Simulation summary

LaP7 in #14, In at the P position; the study of a defect (r2SCAN, against HSE06's band edges); defect's formation energy in mid-gap, under the growth that favours it 1.65 eV
CdIn2SeS3 in #44; DFT-r2SCAN; formation energy -0.78 eV per atom
Y2Ru in #140; DFT-r2SCAN; volume 24.4 Å³ per atom
L21 Co2TaAl; DFT-r2SCAN; largest atomic moment 1.18 μB; magnetisation 0.45 T; size of the spin polarisation at Fermi level 100 %; lead of parallel spins over the best other order 133 meV per magnetic atom; vs experiment: ordered moment = 0.75 μB (for Co), saturation moment per atom = 0.375 μB